First-principles data

## beta-zirconium diiodide
RPBE//rev-vdW-DF2 results
remark: not checked against measurements
E_form (from solid Zr and I₂ gas): -0.85 eV atom⁻¹

## pyrite-type platinum diphosphide
optB88-vdW//rev-vdW-DF2 results
remark: not checked against measurements
E_form (from solid Pt and black phosphorus): -0.69 eV atom⁻¹

## triclinic CuP10 (P-1, no. 2)
RPBE//rev-vdW-DF2 results
remark: not checked against measurements
E_form (from solid Cu and black phosphorus): -0.10 eV atom⁻¹

## Rh2Al9 (P21/c)
optB88-vdW//rev-vdW-DF2 results
E_form: -0.52 eV atom⁻¹

## Pt2Al3 (P-3m1)
RPBE//rev-vdW-DF2 results
E_form: -0.98 eV atom⁻¹
measured: formation enthalpy -475 kJ/mol, or -0.9846 eV/atom (quoted from the de Boer and Pretorius compilations)

## fluorite-type cobalt disilicide (Fm-3m, no. 225)
optB88-vdW//rev-vdW-DF2 results
E_form: -0.36 eV atom⁻¹
measured: formation enthalpy -102.9 kJ/mol, or -0.3555 eV/atom